DFT results

We ran LDA on a 2D sheet of rhombohedral GeBi<sub>2</sub>Te<sub>4</sub> (R-3m, no. 166) (2-layer-thick film) and found that its cleavage energy E<sub>cl</sub> is 0.4 J/m^2.
We ran PBEsol on a 2D sheet of monoclinic HfPtS<sub>4</sub> (P2/m, no. 10) (3-layer-thick film) (remark: doubtful: the cells may differ in a second way, such as a distortion that only some of them made, so their differences needn't come from the stated change) and found that its ionisation energy is 6.0 eV.
When tetragonal Ta<sub>2</sub>C (I4/mcm, no. 140) is calculated with PBEsol, the atomic volume is 13 Å^3/atom. Experimentally, Ta2C (P-3m1) has a volume of 13.77 Å³/atom (293 K, diffraction).
We ran HSEsol on the trigonal SiGe (11-20) surface (P-3m1, no. 164) (H-passivated thin film, t = 7.9 Å) and found that its E<sub>vac</sub> − E<sub>CBM</sub> is 3.1 eV.
When Sn2Si3C2Ge3 (P1) is calculated with r2SCAN, the DOS near E<sub>F</sub> (about ±0.4 eV) is 0.107 states/eV per atom.
We ran PET-OMAD-S (machine-learned potential) on the (111) surface of Au (Fm-3m) (9.3 Å film) and found that its E<sub>surf</sub> is 1.0 J/m^2. Experimentally, Au (Fm-3m) has a mean surface energy of 1.39 J/m² (at the melting point).
When monoclinic MoP<sub>4</sub> (C2/c, no. 15) is calculated with PBEsol, the a-axis length is 5.292 angstrom, the b-axis lattice constant is 11.11 angstrom, the length of lattice vector c is 5.775 angstrom, the calculated density is 4.591 g/cc, the average nearest-neighbour interatomic distance is 2.239 angstrom and the conventional unit cell angle β is 110.5 °. When it is measured, a = 5.313, b = 11.159, c = 5.834 Å (single crystal, 293 K, single-crystal XRD, on the paper's own axes).
When the monoclinic In<sub>2</sub>GaAs<sub>3</sub> (010) surface (Cc, no. 9) (film 6.3 angstroms in thickness) is calculated with vdW-DF-C09 (remark: doubtful: it includes the strain energy of another functional's geometry), the E<sub>surf</sub> is 0.7 J/m^2.
When a 2D sheet of monoclinic PdTa<sub>2</sub>S<sub>3</sub>Se<sub>3</sub> (Cm, no. 8) (thickness 1 layer) is calculated with PBE+D3(BJ), the cleavage energy E<sub>cl</sub> is 0.5 J/m^2.
When rhombohedral RuIr (R-3m, no. 166) is calculated with PBEsol, the a-axis length is 2.680 angstrom, the length of lattice vector c is 13.20 angstrom, the calculated density is 17.80 g/cc, the average nearest-neighbour interatomic distance is 2.680 angstrom and the closest atom–atom distance is 2.680 angstrom.
We ran r2SCAN on rhombohedral Ti<sub>3</sub>HfCN<sub>3</sub> (R3m, no. 160) and found that its DOS near E<sub>F</sub> (about ±0.4 eV) is 0.348 states/eV per atom.
We ran PBE+D3 on neutral hydrogen in an interstitial position in fluorite-type SrCl<sub>2</sub> (Fm-3m, no. 225) (24-atom cell, Sr-rich growth conditions) and found that its defect formation energy is 1.9 eV.